Computed values

Q: What does DFT (PBE) give for HfSiN2O (P2_1)?
A: The speed of sound (shear waves, polycrystal) is 2.854 km/s and the Debye temperature Θ_D from the average sound velocity is 378.0 K.

Task: estimate the DFT (PBE) result for TaTiSi2 (Pmmm).
Answer: speed of sound (shear waves, polycrystal) 3.074 km/s and Debye temperature Θ_D from the average sound velocity 411.7 K

Task: estimate the PET-OMAD-S (machine-learned potential) result for YAlN2 (Ima2).
Answer: speed of sound (shear waves, polycrystal) 2.718 km/s and Debye temperature Θ_D from the average sound velocity 379.6 K

Q: What does DFT (PBE) give for Sc2In3Al3N8 (Cmm2)?
A: The speed of sound (shear waves, polycrystal) is 3.542 km/s and the Debye temperature Θ_D from the average sound velocity is 496.0 K.

Measurements on Si (Fd-3m) find a transverse speed of sound of 5.35 km/s (298 K, isotropic average from elastic moduli). Measurements on Si (phase not stated) find a Debye temperature of 645 K (low-temperature value).
Q: What does DFT (PBE) give for Si (C2/m)?
A: The speed of sound (shear waves, polycrystal) is 4.952 km/s and the Debye temperature Θ_D from the average sound velocity is 588.9 K.

Task: estimate the DFT (PBEsol) result for WNb (Cmmm) (keeping the TaNb lattice).
Answer: speed of sound (shear waves, polycrystal) 2.145 km/s and Debye temperature Θ_D from the average sound velocity 276.2 K

Task: estimate the DFT (LDA) result for Nb2WMo (P2/m).
Answer: speed of sound (shear waves, polycrystal) 2.713 km/s and Debye temperature Θ_D from the average sound velocity 360.3 K

Task: estimate the PET-OMat-S (machine-learned potential) result for YScN2 (Cm).
Answer: speed of sound (shear waves, polycrystal) 4.973 km/s and Debye temperature Θ_D from the average sound velocity 692.4 K

Task: estimate the MACE-MPA-0+D3(BJ) (machine-learned potential) result for Rb2CdSeSO6 (R-3m) (R-3m atomic arrangement with 100% mixed pairs).
Answer: speed of sound (shear waves, polycrystal) 2.139 km/s and Debye temperature Θ_D from the average sound velocity 276.7 K

Q: What does DFT (PBEsol) give for VNbCN (P-6m2)?
A: The speed of sound (shear waves, polycrystal) is 4.065 km/s and the Debye temperature Θ_D from the average sound velocity is 603.0 K.

Task: estimate the DFT (PBEsol) result for YGaAl2N4 (C2/m).
Answer: speed of sound (shear waves, polycrystal) 4.750 km/s and Debye temperature Θ_D from the average sound velocity 724.9 K

Q: What does MEAM (force field) give for CoCu (Imma)?
A: The speed of sound (shear waves, polycrystal) is 2.846 km/s and the Debye temperature Θ_D from the average sound velocity is 419.1 K.

Q: What does DFT (PBEsol) give for wurtzite-stannite Ag2ZnSnS4?
A: The speed of sound (shear waves, polycrystal) is 1.957 km/s and the Debye temperature Θ_D from the average sound velocity is 233.4 K.

Q: What does DFT (PBEsol) give for Na2CoAlO4 (C2/m)?
A: The speed of sound (shear waves, polycrystal) is 4.755 km/s and the Debye temperature Θ_D from the average sound velocity is 743.4 K.

Measurements on ScAlO3 (perovskite, Pnma) find a transverse speed of sound of 5.72 km/s (isotropic aggregate value).
Task: estimate the SevenNet-0 (machine-learned potential) result for ScAlO3 (R32) (R3 atomic arrangement with 29% mixed pairs).
Answer: speed of sound (shear waves, polycrystal) 4.768 km/s and Debye temperature Θ_D from the average sound velocity 729.2 K

Q: What does DFT (PBEsol) give for Mg2SnSe3 (Immm)?
A: The speed of sound (shear waves, polycrystal) is 2.584 km/s and the Debye temperature Θ_D from the average sound velocity is 302.7 K.

Q: What does PET-OMat-S (machine-learned potential) give for Ta3NbN4 (C2/c)?
A: The speed of sound (shear waves, polycrystal) is 3.660 km/s and the Debye temperature Θ_D from the average sound velocity is 549.2 K.

Experiment gives GeTe (R3m) a transverse speed of sound of 1.74 km/s (polycrystal, 300 K, resonant ultrasound). Experiment gives GeTe (trigonal, distorted NaCl, R3m) a Debye temperature of 205 K (calorimetric, three-dimensional Debye fit, 50 K to room temperature).
Task: estimate the DFT (PBEsol) result for rock-salt GeTe.
Answer: speed of sound (shear waves, polycrystal) 2.665 km/s and Debye temperature Θ_D from the average sound velocity 291.6 K

Q: What does DFT (PBE) give for VWC2 (Pmm2)?
A: The speed of sound (shear waves, polycrystal) is 4.183 km/s and the Debye temperature Θ_D from the average sound velocity is 642.9 K.

Q: What does PET-OMAD-S (machine-learned potential) give for GeSiS2Se2 (P1) (P1 order with 58% unlike pairs)?
A: The speed of sound (shear waves, polycrystal) is 1.991 km/s and the Debye temperature Θ_D from the average sound velocity is 226.2 K.

As measured, C (Fd-3m) has a transverse speed of sound of 12.35 km/s (295 K, Voigt-Reuss-Hill average of measured elastic constants). As measured, C (diamond, Fd-3m) has a Debye temperature of 1860 K (approximate).
Q: What does Tersoff (force field) give for C (Ia-3)?
A: The speed of sound (shear waves, polycrystal) is 9.872 km/s and the Debye temperature Θ_D from the average sound velocity is 1833 K.

Task: estimate the DFT (PBEsol) result for SnGeS2 (Pm).
Answer: speed of sound (shear waves, polycrystal) 2.292 km/s and Debye temperature Θ_D from the average sound velocity 273.8 K

When Ag (Fm-3m) is measured, the transverse speed of sound is 1.59 km/s (293 K, isotropic solid) and the Debye temperature is 215 K (fcc, 298 K).
Task: estimate the DFT (PBEsol) result for Ag (Fm-3m).
Answer: speed of sound (shear waves, polycrystal) 1.800 km/s and Debye temperature Θ_D from the average sound velocity 236.6 K

Task: estimate the DFT (PBEsol) result for SrY2CoO5 (Immm).
Answer: speed of sound (shear waves, polycrystal) 3.260 km/s and Debye temperature Θ_D from the average sound velocity 464.3 K

Task: estimate the DFT (PBEsol) result for AgYOS (Pmm2).
Answer: speed of sound (shear waves, polycrystal) 2.561 km/s and Debye temperature Θ_D from the average sound velocity 325.4 K

Task: estimate the r2SCAN+D4 result for MgCd2ZnS4 (Pm).
Answer: speed of sound (shear waves, polycrystal) 2.257 km/s and Debye temperature Θ_D from the average sound velocity 266.2 K

Task: estimate the DFT (PBEsol) result for Sc2AlGaN4 (Pmmm).
Answer: speed of sound (shear waves, polycrystal) 5.609 km/s and Debye temperature Θ_D from the average sound velocity 851.2 K

Task: estimate the DFT (PBEsol) result for SiGe (C2/m).
Answer: speed of sound (shear waves, polycrystal) 3.792 km/s and Debye temperature Θ_D from the average sound velocity 450.6 K

Q: What does DFT (PBE) give for SrAg4PbO4 (C2)?
A: The speed of sound (shear waves, polycrystal) is 1.262 km/s and the Debye temperature Θ_D from the average sound velocity is 158.1 K.

Task: estimate the PBE+D3(BJ) result for hexagonal BaCl2.
Answer: speed of sound (shear waves, polycrystal) 1.960 km/s and Debye temperature Θ_D from the average sound velocity 212.8 K

Task: estimate the DFT (PBE) result for In2AlP2As (P3m1).
Answer: speed of sound (shear waves, polycrystal) 2.755 km/s and Debye temperature Θ_D from the average sound velocity 310.7 K

Task: estimate the DFT (PBEsol) result for K2CdZnP2 (P-6m2) (on the lattice of K2CdZnAs2) (remark: doubtful: the k-mesh, or the interpolation on it, may be too coarse).
Answer: speed of sound (shear waves, polycrystal) 2.256 km/s and Debye temperature Θ_D from the average sound velocity 245.4 K